Calculated properties

| crystal | symmetry | system | functional | remark | result | experiment |
|---|---|---|---|---|---|---|
| intermetallic TaMn8Ru3 | P3m1 | - | r2SCAN | - | Ta 5d PDOS per atom integrated over occupied states 4.1; mean energy of the filled tantalum 5d states measured from the Fermi level -2.66 eV; Mn 3d PDOS per atom integrated over occupied states 5.7; mean energy of the filled manganese 3d states measured from the Fermi level -2.90 eV; Ru 4d PDOS per atom integrated over occupied states 7.4; mean energy of the filled ruthenium 4d states measured from the Fermi level -2.60 eV | - |
| URb2BrCl6 | P1 | - | r²SCAN+U | - | convex hull distance ΔE_hull 58 meV per atom; ρ 2.84 g/cm³ | - |
| ThCr2Si2-type Co2TlSe2 | - | - | r2SCAN | - | magnetization M 0.00 μB/atom | - |
| gold chromium sulfide AuCrS4 | P2/m | - | r2SCAN | - | m_e* along b 0.32 m₀; conduction-band effective mass along the [10−1] axis 0.37 m₀; electron effective mass m_e* at 21° to [101] 6.3 m₀ | - |
| intermetallic SrAg2Zn2 | I4/mmm | - | r2SCAN | - | C11 87.0 GPa; C12 33.6 GPa; C13 53.8 GPa; C33 64.5 GPa; C44 21.2 GPa; C66 6.6 GPa | - |
| sodium lanthanum selenide NaLa4Se5 | I4/m | - | r²SCAN+rVV10 | - | mean atoms-in-molecules (AIM) charge on Na 0.86 e; mean atoms-in-molecules (AIM) charge on La 1.62 e; mean atoms-in-molecules (AIM) charge on Se -1.46 e | - |
| intermetallic Pd6Au5Ga | Immm | - | r2SCAN | - | Im ε_inter at ħω = 3 eV 9.6; Im ε_inter at ħω = 5 eV 5.1 | - |
| palladium chromium telluride PdCrTe4 | C2/m | - | r²SCAN+rVV10 | - | minimum chromium–tellurium bond distance d_min 2.70 Å; minimum palladium–tellurium bond distance d_min 2.70 Å | - |
| yttrium iridium aluminum silicide YIrAl4Si2 | P4/mmm | - | r2SCAN | - | average volume per atom 17.7 Å³/atom | - |
| C7H12N4O5 | P21 | - | r²SCAN+rVV10 | - | C 2p PDOS per atom integrated over occupied states 2.5; barycentre of the filled part of the C 2p band referenced to the valence band edge E_v -5.46 eV; H 1s PDOS per atom integrated over occupied states 0.6; barycentre of the filled part of the H 1s band referenced to the valence band edge E_v -5.60 eV; O 2p PDOS per atom integrated over occupied states 4.7; barycentre of the filled part of the O 2p band referenced to the valence band edge E_v -3.48 eV | - |
| BaCuBi | P63/mmc | - | r²SCAN+rVV10 | - | Fermi-level DOS projected onto Ba 5d orbitals (per eV per Ba atom) 0.075; Fermi-level DOS projected onto Cu 3d orbitals (per eV per Cu atom) 0.003; Fermi-level DOS projected onto Bi 6s orbitals (per eV per Bi atom) 0.00; Fermi-level DOS projected onto Bi 6p orbitals (per eV per Bi atom) 0.013 | - |
| Li2CN2 | I4/mmm | - | r2SCAN | - | C 2p PDOS per atom integrated over occupied states 1.9; barycentre of the filled part of the C 2p band referenced to the valence band edge E_v -4.63 eV; N 2p PDOS per atom integrated over occupied states 4.2; barycentre of the filled part of the N 2p band referenced to the valence band edge E_v -3.02 eV | - |
| vanadium iron silicide V5Fe5Si6 | Amm2 | - | r2SCAN | - | mean atoms-in-molecules (AIM) charge on V 0.82 e; mean atoms-in-molecules (AIM) charge on Fe -0.08 e; mean atoms-in-molecules (AIM) charge on Si -0.62 e | - |
| cesium scandium chromium chloride CsScCrCl6 | C2 | - | r²SCAN+U+rVV10 | - | local magnetic moment on Cr 3.45 μB | - |
| intermetallic La4CoAg | C2/c | - | r2SCAN | - | magnetization M 0.12 μB/atom | - |
| C6H4Cl4GaNSTe | P-1 | - | r²SCAN+rVV10 | - | average volume per atom 17.0 Å³/atom | volume = 17.83 Å³/atom (290 K, diffraction) |
| Se2IBr | C2/c | - | r²SCAN + SOC | - | band gap E_g including spin-orbit coupling (r2SCAN) 0.76 eV | - |
| Cs2WO8 | P21/c | - | r2SCAN | - | mean atoms-in-molecules (AIM) charge on Cs 0.93 e; mean atoms-in-molecules (AIM) charge on W 3.04 e; mean atoms-in-molecules (AIM) charge on O -0.61 e | - |
| RbK3In2Cl6 | C2/m | - | r²SCAN+rVV10 | - | magnitude of C_Q(In) 11.0 MHz; max. NQR freq. (In) 1.83 MHz | - |
| intermetallic V7Sn | I4/mmm | - | r2SCAN | - | saturation magnetization 0.069 T; electron spin polarisation at ε_F -4 % | - |
| intermetallic YIrGa4 | Cmcm | - | r2SCAN | metallic, and in good metals electrons carry most of the heat | Pugh's ratio B/G 2.27; P-wave velocity V_P 4.37 km s⁻¹; shear sound velocity 2.30 km s⁻¹; mean sound velocity v_m 2.57 km s⁻¹; T_D 293 K; lower limit of lattice thermal conductivity 0.73 W m⁻¹ K⁻¹ | - |
| rhenium indium hydride ReIn2H5 | I4mm | - | r²SCAN+rVV10 shifted to the HSE06 gap | - | theoretical absorption threshold measured from the band-gap energy 0.44 eV; direct absorption edge (α = 10 μm⁻¹) 2.65 eV; direct-transition absorption coefficient α(589 nm) 0.70 per μm; maximum theoretical PV efficiency for a 0.5-micrometer-thick absorber (direct absorption only) 15.0 % | - |
| intermetallic MoNi2Ru | I-4m2 | - | r2SCAN | - | formation enthalpy -0.01 eV atom⁻¹ | - |
| zirconium copper carbide Zr4Cu2C | Fd-3m | - | r2SCAN | - | V_zz at the Cu nucleus -1.08 ×10²¹ V/m²; asymmetry parameter of the electric field gradient at Cu 0.00; magnitude of C_Q(Cu) 5.73 MHz; max. NQR freq. (Cu) 2.87 MHz; V_zz at the C nucleus 0.00 ×10²¹ V/m² | - |
| CoK2Si3O8 | P1 | - | r²SCAN+U | - | V_zz at the Co nucleus -4.66 ×10²¹ V/m²; asymmetry parameter of the electric field gradient at Co 0.98; magnitude of C_Q(Co) 47.3 MHz; max. NQR freq. (Co) 9.09 MHz | - |
| OsYPO | P4/nmm | 189Os Mössbauer spectrum | r2SCAN | - | Os Mössbauer isomer shift with respect to the ¹⁸⁹Ir source 0.48 mm/s | - |
| CaW2O6 | P1 | - | r²SCAN+U | - | C44 72.5 GPa; C55 63.7 GPa; C66 138 GPa; C14 -0.2 GPa; C15 1.7 GPa; C16 -4.7 GPa | - |
| SrGa2Se4 | Cccm | - | r²SCAN+rVV10 | - | b-axis hole mass m_h,b 0.51 m₀; a-axis hole effective mass 1.1 m₀; hole effective mass along the c axis 1.1 m₀ | - |
| CaCmV2O6 | Pc | - | r²SCAN+U | - | electron effective mass 3.00 m₀ | - |
| intermetallic Zr3Ta | Cmcm | - | r2SCAN | - | average volume per atom 21.9 Å³/atom | - |
| Zr3AuO | Cmcm | - | r2SCAN | - | Im ε_inter at ħω = 0.5 eV 44; Im ε_inter at ħω = 0.75 eV 29; Im ε_inter at ħω = 1 eV 25; Im ε_inter at ħω = 1.25 eV 27; Im ε_inter at ħω = 1.5 eV 29; Im ε_inter at ħω = 2 eV 24 | - |
| Pd2Ni2Zr2HfAs4 | Pm | - | r2SCAN | - | compression modulus 139 GPa | - |